Calculated properties

r2SCAN+rVV10 predicts that Na2CuBe3P3 [R3m] has a D_calc of 2.69 g cm⁻³ and an atomization energy per atom of 3.62 eV/atom. Experiment gives SrSO4 (Pnma) a volume of 12.83 Å³/atom (diffraction). DFT-PBE predicts that SrSO4 [I41/a] has a V/N of 13.3 Å3/atom.